First-principles data

We ran DFT-PBE on In₆PAs₂Sb₃ [Cm, #8] and found that its density of electronic states g(E) within roughly 0.4 eV on either side of the Fermi level is 0.427 states/eV per atom.
When InAlO₃ (indium aluminum oxide) [Cm, #8] is calculated with revPBE+D3(BJ), the effective mass of electrons is 0.27 m₀.
We ran DFT-PBE on TiVSi₄ (titanium vanadium silicide) [F222, #22] ((100) plane strained biaxially by -2.4%) and found that its volume is 12.9 Å³ per atom.
When high quartz (silicon(IV) oxide) ((11-20) plane strained biaxially by -1%) is calculated with DFT-r2SCAN, the out-of-plane strain ε_⊥ for the (11-20) orientation is 1.041 %.
We ran PET-OMAD-S (machine-learned potential) on niobium(IV) carbide [P6₃/mmc, #194] and found that its bulk modulus is 285 GPa. In experiments on NbC (NaCl type, Fm-3m), the bulk modulus is 311 GPa.
When Cd₂SnCuO₄ (cadmium tin copper oxide) [P4mm, #99] is calculated with r2SCAN+D3(BJ), the volume is 13.7 Å³ per atom.
When RuBC [P-6m2, #187] (cell parameters taken from CoBC) is calculated with DFT-PBE, the calculated E_gap is 0.00 eV.
When NiRu [P4/mmm] (on the lattice of NiFe) is calculated with DFT-r2SCAN, the magnetization M is 0.00 μ_B/atom.
We ran DFT-r2SCAN on CdZn₆Se₃Te₄ [R3m, #160] and found that its volume is 26.9 Å³ per atom.
When CrMoN₂ (chromium molybdenum nitride) [P-3m1, #164] (-3% biaxial strain in (10-10), no Poisson relaxation) is calculated with DFT-PBE (remark: doubtful), the density of electronic states g(E) within roughly 0.2 eV on either side of the Fermi level is 0.633 states/eV per atom, the average electron speed at the Fermi level is 4.510 10⁵ m/s, the elastic strain energy is 50.27 meV per atom and the average in-plane stress (tensile positive) is -31.02 GPa.
When ZrTi₃Si₄ (zirconium titanium silicide) [Pmm2, #25] (5 GPa) is calculated with DFT-PBE, the lattice parameter a is 3.669 Å, the lattice constant b is 7.623 Å, the c-axis lattice parameter is 4.269 Å, the density is 4.828 g/cc, the mean nearest-neighbour (NN) spacing is 2.622 Å and the minimum distance from Si to its nearest neighbors is 2.589 Å.
We ran LDA (VWN) on YInAlN₃ (yttrium indium aluminum nitride) [P2₁, #4] (shear strain of +3.6% between the [100] and [010] directions) and found that its calculated smallest valence-to-conduction band gap at the same k-point is 2.182 eV.
When CaMgNH [I4₁md, #109] is calculated with DFT-PBE, the lowest ω_opt(Γ) (< 0 if imaginary) is 46.06 cm⁻¹, the orientationally averaged electronic relative permittivity ε_r,∞ is 6.004 and the n_∞ (orientational average) is 2.450.
When CoPt₂NiSi₄ (cobalt platinum nickel silicide) [Pm, #6] is calculated with DFT-PBEsol, the formation energy from the elements is -0.70 eV/atom.
We ran PBE+D3(BJ) on InGaSeTe [P3m1] (+2.25% shear strain between [0001] and [11-20]) and found that its mean nearest-neighbour (NN) spacing is 2.641 Å, its minimum distance from Te to its nearest neighbors is 2.675 Å and its maximum distance from Te to its first-shell neighbors is 2.806 Å.
We ran vdW-DF-C09 on δ-GaSe [P63mc] and found that its calculated E_gap is 0.74 eV. Measurements on GaSe (P63mc) find a band gap of 3.5 eV (film, 1 layer, 77 K, scanning tunnelling spectroscopy).